Simulation summary

Crystal & Space group & Case & Method & Result & lab value \\
\hline
NbWC$_{2}$ & P$\bar{6}$m2, hexagonal & - & PBE & formation energy per atom -0.20 eV per atom & - \\
Nb$_{2}$CN & P$\bar{3}$m1, trigonal & - & PBEsol & density of electronic states g(E) within roughly 0.2 eV on either side of the Fermi level 0.417 states/eV per atom & - \\
LiCaHGeO$_{4}$ & P2$_{1}$, monoclinic & - & PBEsol & formation energy per atom -2.16 eV per atom & - \\
PbAl2HfO6 & P4/mmm & at 6 GPa & HSE06@PBE & calculated smallest valence-to-conduction band gap at the same k-point 4.145 eV & - \\
V$_{2}$NbC$_{3}$ & P$\bar{3}$m1, trigonal & - & PBE & formation energy per atom -0.50 eV per atom & - \\
ZnHgSeTe & P3m1 & - & B3LYP & calculated smallest valence-to-conduction band gap at the same k-point 0.824 eV & - \\
TiTa & Cmmm, orthorhombic & - & PBE & d$_{max}$ from Ta to its first coordination shell 2.842 Å & - \\
Mg$_{4}$ZnSe$_{5}$ & C2/m, monoclinic & - & PBEsol & effective mass of electrons 0.27 m₀ & - \\
w-boron nitride & P6$_{3}$mc, hexagonal & (11$\bar{2}$0) plane strained biaxially by -1.6% & HSE06@PBE & calculated smallest valence-to-conduction band gap at the same k-point 9.919 eV & BN (hexagonal (h-BN), P63/mmc): smallest direct gap 6.45 eV (film, doped, 300 K, photocurrent excitation spectroscopy) \\
Ge$_{2}$CO$_{6}$ & C222, orthorhombic & - & LDA & mean atomic volume 12.5 Å³/atom & - \\
Ag$_{2}$PdSn & Pm, monoclinic & - & PBE & theoretical density 10.01 g/cm3; average nearest-neighbor distance 2.855 Å; length of lattice vector a 5.224 Å; unit-cell parameter b 4.763 Å; c-axis lattice parameter 5.879 Å; lattice parameter β (conventional cell) 90.76 deg & - \\
bismuth selenochloride (BiSeCl) & Pnma, orthorhombic & - & SevenNet-0 (machine-learned potential) & mean atomic volume 36.0 Å³/atom & - \\
CaCdPF & P4/nmm, tetragonal & - & B3LYP & calculated smallest valence-to-conduction band gap at the same k-point 2.459 eV & - \\
In$_{4}$Se$_{3}$S & P3m1, trigonal & (0001) plane strained biaxially by +1% & SevenNet-0+D3(BJ) (machine-learned potential) & E$_{strained}$ − E$_{unstrained}$ 1.536 meV atom⁻¹; average in-plane stress (tensile positive) 0.825 GPa & - \\
Ni$_{5}$Ga$_{3}$Sn$_{2}$ & Cmcm, orthorhombic & - & PBE & net magnetization 0.00 μB per atom & - \\
monoclinic nickel diphosphide & - & (100) plane strained biaxially by -1.6% & LDA & softest optical mode frequency at q = 0 (negative if unstable) 82.40 cm⁻¹ & - \\